Simulation summary

r2SCAN meta-GGA predicts that the (111) facet of Pt₅ZnP (P4/mmm, no. 123) has a work function of 5.25 eV.

r2SCAN meta-GGA gives the (001) surface of Ti (Fm-3m) a work function of 4.01 eV. Experimentally, Ti (P63/mmc) has a work function of 4.33 eV (approximate).

HSE06 hybrid DFT predicts that Tl₃GdBr₆ (C2, no. 5) has a calculated least direct gap of 4.06 eV.

r2SCAN meta-GGA predicts that the (0001) surface of Rb2K3AuAs2 (P63/mmc) has an adsorption energy of H by r2SCAN of 0.29 eV, an adsorption energy of O by r2SCAN of -0.05 eV and an adsorption energy of H less that of O by r2SCAN of 0.35 eV.

r2SCAN meta-GGA predicts that SrIn2O4 (Fd-3m) has an energy of formation of -2.18 eV per atom.

r2SCAN meta-GGA predicts that Mo₆AlGe (P4̄m2, no. 115) has a net moment of 0.00 μB per atom.

HSE06 hybrid DFT gives In₁₂NbSb₃O₂₈ (C2/m, no. 12) a calculated band gap of 2.51 eV.

HSE06 hybrid DFT predicts that NaAgTe (Pnma, no. 62) has a calculated least direct gap of 1.25 eV and a calculated band gap with spin-orbit coupling of 1.05 eV.

HSE06 hybrid DFT predicts that laffittite (AgHgAsS₃) has a calculated least direct gap of 2.29 eV, a calculated band gap with spin-orbit coupling of 2.12 eV, a density of 5.74 g/cm³ and an energy above competing phases of 2 meV/atom. In the lab, it shows a band gap of 1.9 eV (powder) and a density of 6.11 g/cm³ (laffittite).

r2SCAN meta-GGA gives the (112̄0) facet of HoCo₄Ni (P6̄m2, no. 187) a surface energy of 2.01 J/m².

r2SCAN meta-GGA gives the (100) facet of NdMg₁₂ (I4/mmm, no. 139) an adsorption energy of whole H2 in r2SCAN of -0.22 eV.

r2SCAN meta-GGA predicts that RbNaS (P4/nmm) has an energy of formation of -1.28 eV per atom.

DFT-LDA gives the (0001) facet of Hf₄GaAlC₂ (P6̄m2, no. 187) a surface energy of 2.06 J/m².

r2SCAN meta-GGA predicts that the (110) surface of RuO2 (P42/mnm) has a work function of 5.68 eV. In the lab, RuO2 (P42/mnm) shows a work function of 5.1 eV.

r2SCAN meta-GGA gives YFe₂Si₂ (I4/mmm, no. 139) a bulk modulus of 129 GPa.

r2SCAN+rVV10 gives the (001) facet of MoSi2-type Zr₂Pd a surface energy of 1.95 J/m².